Calculated properties

tetragonal Al₄Co₅Re in P4/mmm by r2SCAN meta-GGA -> V/N 11.6 Å3/atom
monoclinic FeBiO in P2/c by r²SCAN+rVV10 -> V/N 18.4 Å3/atom
HP3-silicon disulfide by r²SCAN+rVV10 -> V/N 21.7 Å3/atom [lab value: volume = 21.34 Å³/atom (diffraction)]
tetragonal SnBeAg₂S₄ in I4̄ by HSE06 hybrid DFT -> V/N 21.3 Å3/atom
monoclinic CdCu₂SiTeSe₃ in Cm by HSE06 hybrid DFT -> V/N 24.1 Å3/atom
La2Pt3Ge in Pmm2 by r2SCAN meta-GGA -> V/N 22.7 Å3/atom
Cd3Zn8SnTe12 in P1 by HSEsol -> V/N 30.2 Å3/atom
orthorhombic FeZrSi in Pnma by r2SCAN meta-GGA -> V/N 15.4 Å3/atom
cubic ordered Mg₀.₅Zn₀.₅Ag in Fm3̄m by r2SCAN meta-GGA -> V/N 16.5 Å3/atom [lab value: volume = 16.78 Å³/atom (diffraction)]
Ta2O5 in Pmmn by HSE06 hybrid DFT -> V/N 13.8 Å3/atom [lab value: Ta2O5 (Pmmm): volume = 12.73 Å³/atom (diffraction)]
hexagonal Ga₄Pd₆Ra in P6̄m2 by r2SCAN meta-GGA -> V/N 17.5 Å3/atom
Y3TaPt12 in P4/mmm by r2SCAN meta-GGA -> V/N 16.8 Å3/atom
YCu6Ga6 in Immm by r2SCAN meta-GGA -> V/N 14.3 Å3/atom
orthorhombic InAc₂Te in Cmcm by r²SCAN+rVV10 -> V/N 36.9 Å3/atom
triclinic VAgP₂Te₆ in P1 by r²SCAN+rVV10 -> V/N 29.3 Å3/atom
BaAuSb in P63/mmc by r2SCAN meta-GGA -> V/N 31.3 Å3/atom [lab value: volume = 30.26 Å³/atom (293 K, diffraction)]